compound	symmetry	system	method	remark	result	expt.
Si3CGe2	I-4m2	-1.2% uniaxial strain along [110]	DFT-r2SCAN	-	electronic density of states near the Fermi level (within about 0.2 eV) 0.042 states/eV per atom; strain energy per atom 1.174 meV/atom; uniaxial stress (+ tensile, − compressive) -1.810 GPa	-
HfV2S4Se2	P-3m1	same cell size and shape as TiV2S4Se2	rVV10+SOC	-	electronic density of states near the Fermi level (within about 0.2 eV) 0.369 states/eV per atom; largest local magnetic moment (spin contribution) 0.936 μB; maximum absolute local orbital moment 0.008 μB	-
TiTaW6	Amm2	-	DFT-HSE06	without LO-TO splitting	highest-frequency Γ mode without LO–TO splitting 312 cm⁻¹	-
In3P2As	Cm	-	PET-MAD-S 1.6+D3(BJ) (machine-learned potential)	-	mean atomic volume 26.2 Å³/atom	-
LaBiAl2O6	Imm2	under uniaxial strain of -1.5% in the [100] direction	DFT-HSE06	without LO-TO splitting	highest-frequency Γ mode without LO–TO splitting 781 cm⁻¹	-
ordered K2Si0.5Ge0.5Sb2	I222	same cell size and shape as K4SiGeAs4	ωB97X	-	theoretical bandgap energy 4.83 eV	-
CdCo3Ge2	P6/mmm	-	DFT-HSE06	-	electronic density of states near the Fermi level (within about 0.2 eV) 0.258 states/eV per atom; largest local magnetic moment (spin contribution) 1.702 μB	-
Sr2Ru4Si3Ge	Amm2	at 5 GPa	DFT-r2SCAN	-	maximum first-shell bond length around ruthenium 2.432 angstrom; volume change -5.483 %	-
MgIr3	Imm2	external pressure of 3 GPa	DFT-r2SCAN	without LO-TO splitting	highest-frequency Γ mode without LO–TO splitting 348 cm⁻¹	-
NbMo2VSi4	Pmm2	-	DFT-PBEsol	-	E_f -0.34 eV per atom	-
ordered In0.5Al0.25Ga0.25S0.25Se0.75	Cm	-	DFT (LDA)	-	effective mass of electrons 0.12 m0	-
AlBP2	Pmn2_1	under uniaxial strain of +0.8% in the [001] direction	GW (G0W0@r²SCAN)	-	theoretical bandgap energy 1.49 eV	-
CuIn3P2Se2	P-4m2	-	MACE-MPA-0 (machine-learned potential)	-	E_f -0.33 eV per atom	-
CoTlSi	P2_1/m	-	DFT-HSE06	without LO-TO splitting	highest-frequency Γ mode without LO–TO splitting 401 cm⁻¹	-
SrMgTl2	Fm-3m	-	mBEEF	-	mean atomic volume 28.4 Å³/atom	-
YCrF6	Fm-3m	-	DFT-r2SCAN	-	theoretical bandgap energy 3.48 eV	-
SrAg2Y	Fm-3m	on the lattice of SrMg2Y	DFT-r2SCAN	-	theoretical bandgap energy 0.00 eV	-
Al2Ga2P3As	P3m1	-	DFT-HSE06	-	mean atomic volume 21.1 Å³/atom	-
AsPO4	Cmcm	-	B1WC	-	theoretical direct band gap 5.548 eV	-
Ni3In	Pm-3m	-	PBEsol+DMFT	-	largest persistent d-electron local moment in the paramagnet 0.201 μB; largest instantaneous d-shell moment m_inst 1.000 μB; m*/m_band 1.912	-
Ir5Co	P4/mmm	-	PBEsol+SOC	-	electronic density of states near the Fermi level (within about 0.4 eV) 1.092 states/eV per atom; largest local magnetic moment (spin contribution) 1.277 μB; maximum absolute local orbital moment 0.071 μB	-
YPb2	Cmcm	+1.5% biaxial strain parallel to (100)	vdW-DF3-opt2	-	strain energy per atom 3.360 meV/atom; mean in-plane stress σ_∥ (positive = tensile) 1.268 GPa	-
Bi2S3	P21/m	-	DFT-r2SCAN	-	mean atomic volume 29.4 Å³/atom	Bi2S3 (Pnma): volume 25.36 Å³/atom (diffraction)
BaSr2Sb2	P-3m1	-	DFT-HSE06	doubtful: two programs disagree under PBEsol	mean atomic volume 42.8 Å³/atom	-